{"formula": "monoclinic Pd2HgAg", "sg": "No. 12", "case": "biaxial ε_∥ = +1%, (010) plane", "xc": "MACE-MPA-0 (machine-learned potential)", "average volume per atom [Å³/atom]": 17.5}
{"formula": "trigonal ordered In0.75Ga0.25Se", "sg": "No. 156", "case": "-2.4% axial strain in the [1-100] direction", "xc": "PBE+D3(BJ)", "average volume per atom [Å³/atom]": 27.9}
{"formula": "cubic CsRbAgSbCl6", "sg": "No. 216", "xc": "DFT-PBEsol", "average volume per atom [Å³/atom]": 29.2}
{"formula": "tetragonal SrCdO2", "sg": "No. 123", "xc": "MACE-MPA-0 (machine-learned potential)", "average volume per atom [Å³/atom]": 15.6}
{"formula": "rhombohedral ordered In0.5Al0.5", "sg": "No. 166", "xc": "SevenNet-l3i5 (machine-learned potential)", "average volume per atom [Å³/atom]": 21.8}
{"formula": "hexagonal Cu3Sn", "sg": "No. 194", "lab value": "Cu3Sn (Cmcm): volume 14.29 Å³/atom (293 K, diffraction)", "xc": "DFT (LDA)", "average volume per atom [Å³/atom]": 13.5}
{"formula": "tetragonal TaTiN", "sg": "No. 129", "case": "biaxial ε_∥ = -0.5%, (100) plane", "xc": "PET-OMat-S (machine-learned potential)", "average volume per atom [Å³/atom]": 12.8}
{"formula": "hexagonal cesium magnesium chloride (CsMgCl3)", "sg": "No. 194", "xc": "DFT-PBEsol", "average volume per atom [Å³/atom]": 27.5}
{"formula": "orthorhombic ordered W0.25Mo0.75S2", "sg": "No. 44", "xc": "MACE-MPA-0+D3(BJ) (machine-learned potential)", "average volume per atom [Å³/atom]": 17.9}
{"formula": "trigonal Sn4CuAu3", "sg": "No. 164", "xc": "DFT-PBE", "average volume per atom [Å³/atom]": 22.6}
{"formula": "TaTi4C5", "sg": "R-3m", "case": "+0.75% biaxial strain in the (0001) plane", "xc": "PET-MAD-S 1.6 (machine-learned potential)", "average volume per atom [Å³/atom]": 10.5}
{"formula": "monoclinic PZT 60/40 (Pb5Zr3Ti2O15)", "sg": "No. 8", "case": "+2% axial strain in the [100] direction", "xc": "PET-OMAD-S (machine-learned potential)", "average volume per atom [Å³/atom]": 13.6}